DFT results

Compound, Symmetry, System, Theory, Remark, Result, measured
Ga2In3As4Sb, R3m, at 4.5 GPa, DFT (r2SCAN), -, lowest ω_opt(Γ) (< 0 if imaginary) 24.14 cm^-1, -
Ga4InSb5, I-4m2, -, GW (G0W0 from HSE06), -, calculated energy gap 0.84 eV, -
VMo2, C2/m, -, DFT (PBEsol), -, mean atomic volume 14.5 Å3/atom, -
MoN2, P6_3/mmc, +1.2% uniaxial strain along [11-20], MN12-L, -, calculated Eg^dir 1.187 eV, -
In3B2NP4, R3m, -, PET-MAD-S 1.6 (machine-learned potential), -, Voigt–Reuss–Hill shear modulus 49.60 GPa; Young's modulus E in the Hill approximation 126.8 GPa; elastic stiffness constant C11 144.0 GPa; elastic stiffness constant C12 49.63 GPa; elastic stiffness constant C13 64.53 GPa; elastic stiffness constant C33 240.9 GPa, -
Li4Cs2BrCl5, I-42m, -, DFT (r2SCAN), -, highest Gamma-point phonon wavenumber of the calculated cell 395.5 cm^-1; ΔH_mix relative to CsLi2Br3 (P-4m2) and CsLi2Cl3 (P-4m2) 7.558 meV per atom, -
InPd5As, P4/mmm, -, PBEsol+SOC, -, DOS within ~0.2 eV of EF 0.159 states/eV per atom, -
Y8Si5C, I-4, +2.4% biaxial strain in the (001) plane, rMS-RPBEl, -, mean atomic volume 24.6 Å3/atom, -
NbHfC, Pmn2_1, -, hybrid DFT (HSE06), -, DOS within ~0.2 eV of EF 0.297 states/eV per atom, -
WNb, Pmm2, -, DFT (PBEsol), -, resistivity ρ at 300 K 61.4 uOhm cm, -
Ge5Si2C, P3m1, -, DFT (PBEsol), -, mean atomic volume 19.2 Å3/atom, -
RbNaMg2P2, P4mm, -, DFT (PBEsol), doubtful, average high-frequency dielectric constant 6.701; isotropic average of the lattice thermal conductivity tensor at 300 K 1.513 W/m-K; lattice thermal conductivity perpendicular to the c axis at 300 K 1.977 W/m-K; lattice contribution to the c-axis thermal conductivity at 300 K 0.585 W/m-K; average lattice thermal conductivity of the isotopically pure crystal at 300 K 1.527 W/m-K; long-wavelength index of refraction (isotropic average) 2.589, -
Pb2TiZr3O4, Amm2, -, PBEsol+DMFT, -, maximum dynamically screened moment of a d shell in the paramagnetic state 1.571 Bohr magnetons; largest instantaneous d-electron local moment 1.975 Bohr magnetons, -
3R-NbSe2, -, -, GFN1-xTB (tight binding), doubtful: it relaxed to a cell whose proportions differ from the given one's by over 8%, DOS within ~0.4 eV of EF 1.120 states/eV per atom, -
Na3Eu2BiS6, C2/m, -, HSE12s, -, magnetic moment per atom 1.00 μ_B/atom, -
hexagonal ZnTe, P6_3mc, -, optB88-vdW, -, mean atomic volume 29.4 Å3/atom, volume = 27.59 Å³/atom (diffraction)
GaRuMg2, P6_3/mmc, -, DFT (PBEsol), -, lowest ω_opt(Γ) (< 0 if imaginary) 83.58 cm^-1, -
GeSn2SiO8, Cmm2, on the lattice of HfSn2SiO8, hybrid DFT (HSE06), -, calculated Eg^dir 2.551 eV, -
Zn2ZrAg, P4/mmm, -, SOGGA, -, mean atomic volume 16.3 Å3/atom, -
Al5AsSb4, R3m, -, PET-OMAD-S (machine-learned potential), -, bulk elastic modulus 53 GPa, -
rhombohedral Al4C3, R-3m, +3.38% shear strain between [1-100] and [0001], SevenNet-l3i5 (machine-learned potential), -, E_strain 4.222 meV per atom; stress in shear 3.443 GPa, -
BiCu2In, Pmmn, -, WC, -, formation energy 0.14 eV/atom, -
B2Al3P2As3, R3m, -, HLE17, -, hole effective mass (harmonic mean over directions) 0.312 m₀, -
Ni2ZnCa2, Immm, +0.8% biaxial strain in the (100) plane, SevenNet-l3i5 (machine-learned potential), -, E_strain 0.625 meV per atom; ⟨σ∥⟩ (tension positive) 0.632 GPa, -
CdLi2GeS2Se2, C2, -, DFT (LDA), -, formation energy -0.83 eV/atom, -
Zn2SiO4-II, -, -, SevenNet-0 (machine-learned potential), -, formation energy -2.06 eV/atom, Zn2SiO4 (R-3): formation enthalpy = -1636.7 kJ/mol (298 K)
KGaSe3, Cmc21, -, PET-OMAD-S (machine-learned potential), -, formation energy -0.54 eV/atom, -
Ir3Co5Nb4, P2/m, -, DFT (r2SCAN), doubtful, mean atomic volume 14.1 Å3/atom, -
Pt4SiGe3, Pmm2, -, DFT (PBEsol), -, lowest ω_opt(Γ) (< 0 if imaginary) -44.15 cm^-1, -
AlIn2N3, P-3m1, at 9 GPa, r2SCAN-L, -, calculated energy gap 1.68 eV, -
RuTi3CN3, P4mm, -, PET-MAD-S 1.6 (machine-learned potential), without LO-TO splitting, highest-frequency Γ mode without LO–TO splitting 681 cm^-1, -
Mg2Ge, P4/nmm, -, DFT (PBEsol), -, mean atomic volume 20.3 Å3/atom, -